{"compound": "NaW5ReAsTe7", "space_group": "P1", "method": "DFT (r2SCAN)", "bulk modulus [GPa]": 45}
{"compound": "nickel cobalt nitride NiCoN", "space_group": "P4/mmm", "system": "(1 0 0) surface", "method": "DFT (r2SCAN)", "γ_surf [J/m2]": 1.46}
{"compound": "hafnium bismuth telluride Hf6BiTe", "space_group": "P4/mmm", "method": "DFT (r2SCAN)", "volume [Å³ per atom]": 22.1}
{"compound": "MgSb2O6", "space_group": "P42/mnm", "method": "DFT (r2SCAN)", "theoretical density [g/cm3]": 5.98, "atomisation energy per atom [eV/atom]": 4.57, "lab value": "density = 5.7 g/cm³ (bystromite)"}
{"compound": "AgTiTaO5", "space_group": "C2/m", "method": "DFT (r2SCAN)", "volume [Å³ per atom]": 14.9}
{"compound": "cubic barium zirconium oxide", "method": "DFT (r2SCAN)", "G [GPa]": 101, "Young modulus [GPa]": 250, "lab value": "shear modulus = 97.2 GPa (polycrystal, 96% dense, 298 K), Young's modulus = 243 GPa"}
{"compound": "zinc beryllium telluride Zn2Be3Te5", "space_group": "P21", "method": "DFT (r2SCAN)", "r2SCAN electronic dielectric constant": 7.21}
{"compound": "palladium copper arsenide Pd5Cu12As6", "space_group": "P31m", "system": "(10-10) surface", "method": "RPBE", "remark": "on the PdCu4As2 side of (10−10), next to As and Cu", "dissociation barrier of adsorbed O2 (RPBE) [eV]": 0.05, "RPBE dissociative adsorption energy of O2 (adjacent fragments) [eV]": -1.99}
{"compound": "lanthanum titanium tantalum nitride La2TiTa3N8", "space_group": "Cm", "method": "DFT (PBEsol)", "volume [Å³ per atom]": 12.1}
{"compound": "Zn2Ge3O8", "space_group": "P4332", "method": "DFT (r2SCAN)", "calculated band gap Eg [eV]": 3.35}
{"compound": "intermetallic Y6Ni23", "space_group": "Fm-3m", "method": "DFT (r2SCAN)", "formation energy from the elements [eV/atom]": -0.28}
{"compound": "Ta4AlSiB4", "space_group": "P2/c", "method": "DFT (r2SCAN)", "theoretical density [g/cm3]": 11.70, "energy above the convex hull of competing phases [meV/atom]": 33, "atomisation energy per atom [eV/atom]": 7.13, "total DOS at the Fermi energy [per eV per atom]": 0.16}
{"compound": "LaGeSe3", "space_group": "P21/c", "method": "r²SCAN+D4", "volume [Å³ per atom]": 25.2}
{"compound": "Lu2OCl4", "space_group": "P42/n", "method": "hybrid DFT (HSE06)", "calculated smallest direct band-gap energy Eg,dir [eV]": 6.00}
{"compound": "Hf15AsO32", "space_group": "P1", "method": "DFT (r2SCAN)", "magnetic moment per atom [Bohr magnetons per atom]": 0.00}
{"compound": "Cd2ZnTe2Se", "space_group": "Cmc21", "method": "r²SCAN+rVV10", "volume [Å³ per atom]": 30.1}
{"compound": "yttrium bismuth manganese oxide YBi2Mn3O11", "space_group": "Pn-3", "system": "(1 0 0) surface", "method": "DFT (r2SCAN)", "γ_surf [J/m2]": 1.02}
{"compound": "lead diselenite", "space_group": "C2/c", "method": "r²SCAN+rVV10", "formation energy from the elements [eV/atom]": -0.98}
{"compound": "strontium bismuth telluride Sr4Bi2Te", "space_group": "I-42d", "method": "r²SCAN+rVV10", "theoretical density [g/cm3]": 5.86, "energy above the convex hull of competing phases [meV/atom]": -26, "atomisation energy per atom [eV/atom]": 3.60}
{"compound": "Na18LiMg17RhBi17", "space_group": "Pm", "method": "r²SCAN+rVV10", "G [GPa]": 14, "Young modulus [GPa]": 36}
{"compound": "silver mercury gallium selenide AgHg2GaSe4", "space_group": "I-4", "method": "hybrid DFT (HSE06)", "calculated band gap Eg [eV]": 0.48}
{"compound": "nickel platinum silicide Ni3PtSi4", "space_group": "P21/m", "system": "(0 1 2) surface", "method": "DFT (r2SCAN)", "remark": "on (012), C next to Si, H to Ni and Pt", "dissociative chemisorption energy of CH4 with fragments on neighbouring sites at the r²SCAN level [eV]": -0.51}
{"compound": "cesium yttrium silicide CsY6Si8", "space_group": "Immm", "method": "DFT (r2SCAN)", "theoretical density [g/cm3]": 4.04, "energy above the convex hull of competing phases [meV/atom]": 86, "atomisation energy per atom [eV/atom]": 4.85, "total DOS at the Fermi energy [per eV per atom]": 0.49}
{"compound": "aluminum tin nitride Al8Sn5N8", "space_group": "P3m1", "method": "DFT (r2SCAN)", "theoretical density [g/cm3]": 5.11, "energy above the convex hull of competing phases [meV/atom]": 75, "atomisation energy per atom [eV/atom]": 5.14, "total DOS at the Fermi energy [per eV per atom]": 0.11}